Calculated properties

Crystal & Symmetry & System & Functional & Remark & Result & measured \\
\hline
LiNbO3-type TiZnO$_{3}$ & - & Cl-for-O substitution (ClO), in the growth that favours it most & r²SCAN with HSE06 band edges & further charges may be stable & energy of defect formation with the Fermi level at the gap centre 1.16 eV & - \\
triclinic Ti$_{4}$La$_{3}$BaO$_{12}$ & P1 & - & r²SCAN+U & - & electron effective mass for density of states calculations 1.9 m0; effective conduction band density of states (300 K) 6.4e+19 per cm³; energy separation to the opposite-spin conduction band minimum 0.06 eV; effective hole mass 4.0 m0; valence-band density-of-states effective mass 2.9 m0 & - \\
orthorhombic BaCa$_{2}$C$_{2}$O$_{6}$F$_{2}$ & Cmcm & S-for-F substitution (SF), in the growth that favours it most & r²SCAN with HSE06 band edges & - & energy of defect formation with the Fermi level at the gap centre 2.14 eV & - \\
R-3c Al6Ge5(10-11) on Pnnm RuP2(010) & - & - & r²SCAN+rVV10 & - & ideal work of separation (W$_{sep}$) 1.71 J m⁻²; interface dipole potential step ΔV -0.64 eV & - \\
tetragonal Mg$_{5}$LaBa$_{4}$ & P4/mmm & - & r2SCAN & - & EFG asymmetry parameter η at the La site 0.00 & - \\
Ti$_{2}$LiO$_{4}$ spinel & - & - & HSE06+D3 & - & volume 10.3 Å³/atom & volume 10.55 Å³/atom (diffraction) \\
tetragonal Sn$_{2}$BeMgAs$_{4}$ & I$\bar{4}$ & - & r²SCAN+rVV10 & - & rms thermal displacement of Mg atoms parallel to c at 298 K 0.109 Å; r.m.s. amplitude of thermal vibration of Mg transverse to the c-axis at T = 298 K 0.111 Å; rms thermal displacement of Be atoms parallel to c at 298 K 0.107 Å; r.m.s. amplitude of thermal vibration of Be transverse to the c-axis at T = 298 K 0.109 Å; rms thermal displacement of Sn atoms parallel to c at 298 K 0.093 Å; r.m.s. amplitude of thermal vibration of Sn transverse to the c-axis at T = 298 K 0.098 Å & - \\
orthorhombic AgSrBa$_{2}$ & Cmcm & - & r2SCAN & - & Fermi-level DOS projected onto Ba 5d orbitals (per eV per Ba atom) 1.14; Fermi-level DOS projected onto Sr 4d orbitals (per eV per Sr atom) 0.76; Fermi-level DOS projected onto Ag 4d orbitals (per eV per Ag atom) 0.026 & - \\
rhombohedral Ir$_{2}$V$_{3}$Nb$_{3}$ & R32 & 193Ir nuclear gamma resonance (NGR) spectrum & r2SCAN & - & Ir quadrupole splitting -0.03 mm/s; zz component of the Ir electric-field-gradient tensor in its principal axis system -0.22 ×10²¹ V/m²; EFG asymmetry parameter η at the Ir site 0.00 & - \\
tetragonal Ga$_{5}$Co$_{2}$Ti & I4/mmm & - & r²SCAN + spin-orbit coupling & - & MAE/V -0.078 MJ/m³; magnetocrystalline energy -0.018 meV per magnetic atom & - \\
RbHgSnTe3 & Cmcm & - & r²SCAN+rVV10 & - & EFG asymmetry parameter η at the Rb site 0.03; zz component of the Hg electric-field-gradient tensor in its principal axis system -12.4 ×10²¹ V/m²; EFG asymmetry parameter η at the Hg site 0.65 & - \\
tetragonal Pd$_{5}$MgCeP$_{2}$ & P4/mmm & - & r2SCAN & - & mean Bader charge on cerium atoms 1.65 e; mean Bader charge on magnesium atoms 1.60 e; mean Bader charge on palladium atoms -0.47 e; mean Bader charge on phosphorus atoms -0.46 e & - \\
orthorhombic AuAg$_{2}$ & Cmcm & - & r2SCAN & - & zz component of the Au electric-field-gradient tensor in its principal axis system -1.57 ×10²¹ V/m²; EFG asymmetry parameter η at the Au site 0.39; Au quadrupolar coupling constant C$_{Q}$ (absolute value) 20.7 MHz; highest-frequency Au NQR line 10.6 MHz & - \\
orthorhombic Pa$_{2}$KS$_{5}$ & Immm & - & HSE06 & - & largest magnitude of the magnetisation integrated over one Pa-centred atomic sphere 0.90 Bohr magnetons & - \\
WBaO$_{4}$-II & - & Nb-for-W substitution (NbW), site 4e at 0.01 0.16 0.42, in the growth that favours it most & r²SCAN with HSE06 band edges & - & defect formation energy ΔH$_{D}$,q (q = 0, E$_{F}$ = E$_{V}$) 1.69 eV; defect formation energy ΔH$_{D}$,q (q = -1, E$_{F}$ = E$_{V}$) 2.99 eV & - \\
rhombohedral Cu$_{2}$LaSr & R3m & - & r²SCAN+rVV10 & - & La quadrupolar coupling constant C$_{Q}$ (absolute value) 18.2 MHz; highest-frequency La NQR line 3.89 MHz & - \\
monoclinic NiFe$_{6}$Ge & C2/m & - & r²SCAN + spin-orbit coupling & - & m$_{orb}$(Ni) for M ∥ [0.19 0 1] 0.072 Bohr magnetons; m$_{orb}$(Ni) for M ∥ [1 0 0.21] 0.066 Bohr magnetons & - \\
tetragonal SnMgCu$_{2}$Te$_{4}$ & I$\bar{4}$ & - & GW (G0W0@HSE06) & - & calculated minimum vertical gap between the valence and conduction bands 1.04 eV; calculated band gap with SOC 0.84 eV; calculated SOC-corrected minimum direct gap 0.87 eV & - \\
orthorhombic FeAsSe & Pmn2$_{1}$ & - & r²SCAN + spin-orbit coupling & - & MAE/V 0.29 MJ/m³; magnetocrystalline energy 0.090 meV per magnetic atom & - \\
tetragonal Ga$_{2}$AuRh$_{3}$ & P4/mmm & - & r2SCAN & - & zz component of the Au electric-field-gradient tensor in its principal axis system 4.28 ×10²¹ V/m²; EFG asymmetry parameter η at the Au site 0.00; Au quadrupolar coupling constant C$_{Q}$ (absolute value) 56.6 MHz; highest-frequency Au NQR line 28.3 MHz & - \\
tetragonal PdCo$_{8}$ & I4/mmm & - & r2SCAN & - & spectral width of the indefinite-permittivity range 0.00 eV & - \\
monoclinic AmK$_{2}$O$_{3}$ & C2/m & - & r2SCAN & - & magnetization 0.57 T & - \\
tetragonal Pd$_{8}$Fe & I4/mmm & - & r²SCAN + spin-orbit coupling & - & local orbital moment on Fe for spin quantisation along the c axis 0.062 Bohr magnetons; m$_{L}$(Fe) with spins along the a direction 0.062 Bohr magnetons & - \\
tetragonal Ir$_{2}$Rh$_{4}$Sc$_{2}$C & I4/mmm & - & r2SCAN & - & zz component of the Ir electric-field-gradient tensor in its principal axis system -10.8 ×10²¹ V/m²; EFG asymmetry parameter η at the Ir site 0.00; Ir quadrupolar coupling constant C$_{Q}$ (absolute value) 214 MHz; highest-frequency Ir NQR line 107 MHz & - \\
cubic Ca$_{4}$As$_{2}$Te & Fd$\bar{3}$m & - & r²SCAN+rVV10 and r²SCAN & - & hole polaron effective mass 4.7 m0 & - \\
trigonal IrScYO$_{6}$ & P$\bar{3}$1c & - & r2SCAN & - & total magnetic moment per atom 0.00 μB/atom & - \\
tetragonal NiCo$_{4}$Ti$_{5}$ & P4/mmm & - & r²SCAN + spin-orbit coupling & - & MAE/V -0.061 MJ/m³; magnetocrystalline energy -0.013 meV per magnetic atom & - \\
orthorhombic SrV$_{2}$O$_{10}$P$_{2}$ & Fdd2 & - & r²SCAN+U & - & Sr root mean square displacement (1D RMSD) at 298 K 0.085 Å; V root mean square displacement (1D RMSD) at 298 K 0.064 Å; P root mean square displacement (1D RMSD) at 298 K 0.061 Å; O root mean square displacement (1D RMSD) at 298 K 0.083 Å & - \\
tetragonal ZnZr$_{2}$Sc$_{3}$ & P4/mmm & - & r2SCAN & The state that began with all its spins parallel has lost its moments, and lies 5.1 meV per spin above this order in r2SCAN, which is far less than parallel spins do in the model. So its spins don't follow the model, and none of these values can be relied on & Curie-Weiss temperature θ$_{CW}$ -54 K; spin-wave velocity v$_{sw}$ (maximum) 78 km s⁻¹; slowest spin-wave velocity v$_{sw}$ 50 km s⁻¹ & - \\
rhombohedral BiAgP$_{2}$Se$_{6}$ & R$\bar{3}$ & P vacancy defect (VP), site 6c at 0 0 0.22 & HSE06 & further charges may be stable & (+1/−1) defect level above the top of the valence band 0.95 eV; (+1/−1) defect level below the bottom of the conduction band 1.10 eV; (−1/−3) defect level above the top of the valence band 1.52 eV; (−1/−3) defect level below the bottom of the conduction band 0.52 eV & - \\
Sr2Mn(BO3)2 & C2/m & - & r²SCAN + spin-orbit coupling & - & m$_{orb}$(Mn) for M ∥ [0.39 0.18 1] 0.002 Bohr magnetons; m$_{orb}$(Mn) for M ∥ [1 −0.97 −0.01] 0.002 Bohr magnetons & - \\
monoclinic Au$_{2}$SbF$_{8}$ & C2/m & 197Au nuclear gamma resonance (NGR) spectrum & r²SCAN+rVV10 & - & Au quadrupole splitting -2.07 mm/s; zz component of the Au electric-field-gradient tensor in its principal axis system -17.7 ×10²¹ V/m²; EFG asymmetry parameter η at the Au site 0.79 & - \\